Simulation summary

formula; symmetry; case; method; remark; result; experiment
Hf2TiGeO8; P2; +1.5% uniaxial strain along [001], other dimensions held; DFT (r2SCAN); -; "nearest-neighbor distance averaged over all atoms 1.934 Å; shortest Hf–neighbor distance in the first coordination shell 2.039 Å; d_max from Hf to its first coordination shell 2.117 Å"; -
BaCaNb2O6; P4/mmm; +2.25% uniaxial strain along [100]; DFT-PBEsol; -; mean atomic volume 13.2 Å3/atom; -
Ga4N3Cl3; -; two-dimensional crystal; DFT-PBEsol; doubtful; ionization potential 6.59 eV; -
LiScCo4Se8; F-43m, No. 216; -; DFT (r2SCAN); -; calculated direct gap Eg,dir 1.102 eV; -
Hf2ZrSiO8; C222, No. 21; -; MACE-MPA-0 (machine-learned potential); -; ΔHf -3.34 eV/atom; -
half-Heusler ErNiSb; -; -2.25% (001) biaxial strain; DFT-PBEsol; -; mean atomic volume 19.7 Å3/atom; unstrained ErNiSb (F-43m): volume 20.55 Å³/atom (diffraction)
Hf2ZrCN2; P-3m1, No. 164; -; PET-OMat-S (machine-learned potential); -; compression modulus 240 GPa; -
KRbFBr; Pmmm, No. 47; -; PET-OMAD-S (machine-learned potential); -; mean atomic volume 26.5 Å3/atom; -
Sc5In2N7; R-3m, No. 166; +0.75% (0001) biaxial strain; PET-OMat-S (machine-learned potential); -; mean atomic volume 12.1 Å3/atom; -
GaAl2N2P; P2_1, No. 4; +1% [100] uniaxial strain; DFT-PBE; -; electron effective mass 0.23 m₀; -
Li2AgAl; F-43m, No. 216; -; DFT-PBEsol; -; ΔHf -0.25 eV/atom; -
hcp Ru; P63/mmc; -0.75% biaxial strain in the (10-10) plane; GFN1-xTB (tight binding); -; mean atomic volume 13.9 Å3/atom; unstrained Ru (P63/mmc): volume 13.55 Å³/atom (diffraction)
Li2Tl3VF9; Pmc2_1, No. 26; -; PBE+U; -; magnetization M 0.07 μ_B/atom; -
Se; P3121; -; PET-OMat-S+D3(BJ) (machine-learned potential); -; mean atomic volume 25.3 Å3/atom; volume 26.10 Å³/atom (diffraction)
FePt3Co2; Pmmm, No. 47; -; WC; doubtful: it includes the strain energy of another functional's geometry; ΔHf -0.11 eV/atom; -
VW2N3; Amm2, No. 38; -; DFT (r2SCAN); -; density of electronic states g(E) within roughly 0.2 eV on either side of the Fermi level 0.495 states/eV per atom; -
B2 NiBe; -; -; DFT-PBE; -; elastic-constant Debye temperature TD 610.8 K; -
GaAl3As4; P2/m, No. 10; +2% (100) biaxial strain; DFT-PBE; -; "density of electronic states g(E) within roughly 0.2 eV on either side of the Fermi level 0.294 states/eV per atom; E(ε) − E(0) 5.838 meV atom⁻¹; direction-averaged in-plane stress σip (positive for tension) 2.325 GPa"; -
Ti2ZrVSi4; Pmmm, No. 47; -; DFT (LDA); -; density of electronic states g(E) within roughly 0.2 eV on either side of the Fermi level 0.606 states/eV per atom; -
ZnGeSi2N4; I-4, No. 82; -3% [001] uniaxial strain; DFT-PBEsol; doubtful; density of electronic states g(E) within roughly 0.2 eV on either side of the Fermi level 0.070 states/eV per atom; -
TiSi2; Fm-3m, No. 225; -; DFT-PBE; -; "mass density 3.291 g/cm^3; nearest-neighbor distance averaged over all atoms 2.574 Å; lattice parameter along the a axis 5.944 Å; average Ti-site bond length (8 nearest neighbors) 2.574 Å"; TiSi2 (Fddd): density 4.13 g/cm³ (pycnometry)
SrPbAsI; Pmm2, No. 25; -; DFT (LDA); -; ΔHf -0.70 eV/atom; -
CuH2AsO4; Pna2_1, No. 33; -1% [010] uniaxial strain; DFT-PBE; -; calculated energy gap 0.23 eV; -
AgCuAl2; P-6m2; -; DFT (LDA); -; density of electronic states g(E) within roughly 0.2 eV on either side of the Fermi level 0.255 states/eV per atom; -